Simulation summary

[DFT-r2SCAN] tetragonal Ruddlesden-Popper Sr3Hf2O7 (I4/mmm), at 3 GPa: theoretical lowest direct band-gap energy E_dir = 4.487 eV
[DFT-PBEsol] Zn6SeTe5 (P3m1, trigonal), +1% uniaxial strain along [1-100]: theoretical lowest direct band-gap energy E_dir = 0.642 eV
[PBE+D3(BJ)] InGaSeTe (P3m1), +3.6% shear strain between [11-20] and [1-100] (remark: doubtful: the gap is so narrow that the bands may be inverted): electron effective mass m* = 0.07 m_0
[DFT-r2SCAN] L1₁-ordered CuPt, at 12 GPa: V/N = 13.0 Å³ per atom
[DFT-PBE] NiCo2Pt (P3m1, trigonal), -0.8% uniaxial strain along [1-100]: near-Fermi-level density of states (DOS, window half-width ≈ 0.2 eV) = 0.853 states/eV per atom, ⟨v_F⟩ = 3.638 10⁵ m/s, degree of spin polarisation around E_F = -59.76 %, largest local spin magnetic moment μ_spin = 1.814 μ_B
[DFT-PBEsol] HfLuMg6 (P-6m2, hexagonal): density ρ = 4.645 g/cm³, mean nearest-neighbour (NN) spacing = 3.125 angstrom, lattice constant a = 6.377 angstrom, unit-cell parameter c = 5.069 angstrom, average distance from the Hf site to its 12 nearest neighbors = 3.150 angstrom
[DFT-PBE] ordered Zn0.25Hg0.75S (Cm, monoclinic): ΔE_f = -0.32 eV/atom
[rigid-ion Morse (force field)] Al2O3 (R-3, rhombohedral): V/N = 8.6 Å³ per atom; vs experiment: Al2O3 (R-3c): volume = 8.50 Å³/atom (diffraction)
[PET-MAD-S 1.6 (machine-learned potential)] Mo3Hf3C2N4 (P3m1, trigonal), +1.5% biaxial strain in the (11-20) plane: V/N = 11.4 Å³ per atom
[DFT-PBEsol] Al5GaAs6 (Pmm2, orthorhombic): lowest zone-centre optic mode frequency (negative when imaginary) = 60.96 cm^-1, ⟨ε_∞⟩ = 10.19, polarization-averaged long-wavelength refractive index = 3.192
[DFT-PBE] CaF2-type CoSi2, +1.5% shear strain between [001] and [110]: lowest zone-centre optic mode frequency (negative when imaginary) = 320.3 cm^-1
[GLLB-SC] rock-salt BaO: theoretical electronic band gap = 4.70 eV; vs experiment: band gap = 3.8 eV
[rSCAN] C3Si (P-4m2), +2% biaxial strain in the (001) plane: elastic strain energy = 12.01 meV/atom, mean in-plane stress (negative in compression) = 11.80 GPa
[DFT-r2SCAN] In4P2NSb (R3m, rhombohedral), +1% biaxial strain in the (0001) plane: theoretical electronic band gap = 0.00 eV
[rVV10] ordered RuCl1.5Br1.5 (Amm2, orthorhombic), +0.8% biaxial strain in the (001) plane: lattice constant a = 5.859 angstrom, unit cell dimension b = 10.89 angstrom, unit-cell parameter c = 6.226 angstrom, density ρ = 4.581 g/cm³, mean nearest-neighbour (NN) spacing = 2.454 angstrom, distance from ruthenium to the closest atom in its first coordination shell = 2.412 angstrom
[DFT-PBEsol] Na2AuAlCl6 (P4/mmm), on the lattice of Na2TlAlCl6: mean nearest-neighbour (NN) spacing = 2.661 angstrom, average distance from the Au site to its 6 nearest neighbors = 2.784 angstrom
[r²SCAN+D3(BJ)] HgGeO3 (R32, rhombohedral) (remark: doubtful): near-Fermi-level density of states (DOS, window half-width ≈ 0.2 eV) = 0.014 states/eV per atom
[DFT-PBE] TiZrPb2O6 (P4mm, tetragonal): theoretical electronic band gap = 2.39 eV
[DFT-PBE] polarite (PdBi), +1% uniaxial strain along [100]: V/N = 22.0 Å³ per atom; vs experiment: unstrained PdBi (Cmc21): volume = 20.90 Å³/atom (diffraction)
[SCAN] Ga2PN (Ima2, orthorhombic), C2 order (remark: doubtful: it includes the strain energy of another functional's geometry): relative energy vs. P-4m2 ordering = 18.85 meV/atom
[DFT-PBE] AlZn2V (P4/mmm, tetragonal), -2% biaxial strain in the (100) plane: unit-cell parameter c = 3.817 angstrom, density ρ = 6.300 g/cm³, mean nearest-neighbour (NN) spacing = 2.669 angstrom, distance from vanadium to the closest atom in its first coordination shell = 2.669 angstrom, longest V–neighbour distance in the first coordination sphere = 2.714 angstrom, out-of-plane strain ε_⊥ for the (100) orientation = 1.346 %
[DFT-r2SCAN] AlGa2In2P5 (C2, monoclinic), C2 order: hole effective mass (harmonic mean over directions) = 0.247 m_0, relative energy vs. Imm2 ordering = -0.727 meV/atom
[DFT-PBE] ordered Cd0.5Zn0.5O (R3m, rhombohedral), +1% uniaxial strain along [0001]: lowest zone-centre optic mode frequency (negative when imaginary) = 63.80 cm^-1
[MACE-MPA-0 (machine-learned potential)] CdPb2S3 (P-3m1, trigonal): ΔE_f = -0.52 eV/atom
[DFT-PBE] CoBC (P-6m2, hexagonal), at 3 GPa: near-Fermi-level density of states (DOS, window half-width ≈ 0.2 eV) = 0.994 states/eV per atom, ⟨v_F⟩ = 1.965 10⁵ m/s, degree of spin polarisation around E_F = -86.21 %, largest local spin magnetic moment μ_spin = 1.557 μ_B
[DFT (LDA)] Al2TaScAs2 (F222, orthorhombic): near-Fermi-level density of states (DOS, window half-width ≈ 0.2 eV) = 0.442 states/eV per atom
[DFT-PBEsol] ZnGeN2 (R-3m, rhombohedral), +1% biaxial strain in the (10-10) plane: electron effective mass m* = 0.42 m_0
[EAM (force field)] Co6WTa (P-6m2, hexagonal), -3.6% biaxial strain in the (11-20) plane: V/N = 12.3 Å³ per atom
[DFT (LDA)] In2AlGa3N6 (P31m, trigonal): electron effective mass m* = 0.15 m_0
[PBE+U] Mn2YSbO6 (R3, rhombohedral): ΔE_f = -2.52 eV/atom
[DFT-PBE] hexagonal Ta5Si3 (P63/mcm), +1% biaxial strain in the (0001) plane: near-Fermi-level density of states (DOS, window half-width ≈ 0.4 eV) = 0.650 states/eV per atom, elastic strain energy = 4.579 meV/atom, mean in-plane stress (negative in compression) = 4.458 GPa
[PBE+D3(BJ)] Na3As-type Na3Sb, +1.5% biaxial strain in the (0001) plane: elastic strain energy = 2.393 meV/atom, mean in-plane stress (negative in compression) = 0.887 GPa